{"compound": "Au5Sn", "space_group": "R32", "method": "r2SCAN", "volume per atom [Å³/atom]": 18, "expt.": "volume 17.88 Å³/atom (diffraction)"}
{"compound": "trigonal YBiIn2O6", "space_group": "P-3m1", "system": "(0001) biaxial strain, ε = +4.5%", "method": "PBEsol", "volume per atom [Å³/atom]": 15}
{"compound": "hexagonal SiC", "space_group": "P-6m2", "method": "r²SCAN+rVV10", "volume per atom [Å³/atom]": 14, "expt.": "SiC (24-layer polytype, R3m): volume 10.37 Å³/atom (diffraction)"}
{"compound": "monoclinic NbPt2Te6", "space_group": "C2/m", "method": "PBEsol", "volume per atom [Å³/atom]": 26}
{"compound": "CrMoN2", "space_group": "P63/mmc", "method": "r2SCAN", "volume per atom [Å³/atom]": 9}
{"compound": "La2ZnO4", "space_group": "Cmce", "method": "SevenNet-l3i5 (machine-learned potential)", "volume per atom [Å³/atom]": 14}
{"compound": "trigonal WMo3N4", "space_group": "P-3m1", "system": "(0001) biaxial strain, ε = +3%", "method": "PET-OMat-S (machine-learned potential)", "volume per atom [Å³/atom]": 11}
{"compound": "monoclinic ZrS2", "space_group": "P21/c", "system": "(010) biaxial strain, ε = -0.8%", "method": "PET-OMAD-S (machine-learned potential)", "volume per atom [Å³/atom]": 20}
{"compound": "cubic Al4SbAs3", "space_group": "P-43m", "system": "(001) biaxial strain, ε = +1.5%", "method": "PBEsol", "volume per atom [Å³/atom]": 25}
{"compound": "tetragonal CaH2", "space_group": "P42/mnm", "system": "at 16 GPa", "method": "PBEsol", "volume per atom [Å³/atom]": 11, "expt.": "CaH2 (Pnma) at ambient pressure: volume 11.98 Å³/atom (diffraction)"}
{"compound": "monoclinic Ni4GeSi3", "space_group": "Pm", "method": "PW91", "volume per atom [Å³/atom]": 13}
{"compound": "orthorhombic HfZr2VN4", "space_group": "Pmm2", "method": "PET-OMat-S (machine-learned potential)", "volume per atom [Å³/atom]": 11}
{"compound": "orthorhombic Ba2ScNbO6", "space_group": "Amm2", "method": "r2SCAN", "volume per atom [Å³/atom]": 14}
{"compound": "hexagonal SnGe", "space_group": "P63mc", "method": "GFN1-xTB (tight binding)", "volume per atom [Å³/atom]": 28}
{"compound": "orthorhombic Pt3NiSi8", "space_group": "Cmmm", "system": "at 5 GPa", "method": "PBEsol", "volume per atom [Å³/atom]": 15}
{"compound": "monoclinic Sn3S4Se2", "space_group": "C2/m", "system": "C2/m configuration, 50% heteroatomic pairs", "method": "PBE+D3(BJ)", "volume per atom [Å³/atom]": 24}
{"compound": "orthorhombic HfWN2", "space_group": "Pmm2", "method": "PET-MAD-S 1.6 (machine-learned potential)", "volume per atom [Å³/atom]": 11}
{"compound": "cubic NbMn2Al", "space_group": "Fm-3m", "system": "(001) biaxial strain, ε = +1%", "method": "PBEsol", "volume per atom [Å³/atom]": 13}
{"compound": "cubic Ba3SiS", "space_group": "Pm-3m", "method": "PBEsol", "volume per atom [Å³/atom]": 40}
{"compound": "orthorhombic Li2AgAuPd2O4", "space_group": "Pmm2", "system": "(100) biaxial strain, ε = +1%", "method": "PBE", "volume per atom [Å³/atom]": 13}
{"compound": "tetragonal Ba2TiZrO6", "space_group": "P4/mmm", "system": "+2% [100] uniaxial strain", "method": "rigid-ion Morse (force field)", "volume per atom [Å³/atom]": 14}
{"compound": "trigonal WCoNiSi6", "space_group": "P3m1", "system": "at 2.5 GPa", "method": "PET-OMat-S (machine-learned potential)", "volume per atom [Å³/atom]": 14}
{"compound": "rock-salt LiI", "method": "r2SCAN", "volume per atom [Å³/atom]": 27, "expt.": "volume 27.00 Å³/atom (diffraction)"}
{"compound": "monoclinic Mg3CdGe4O8", "space_group": "Pm", "method": "PBE", "volume per atom [Å³/atom]": 15}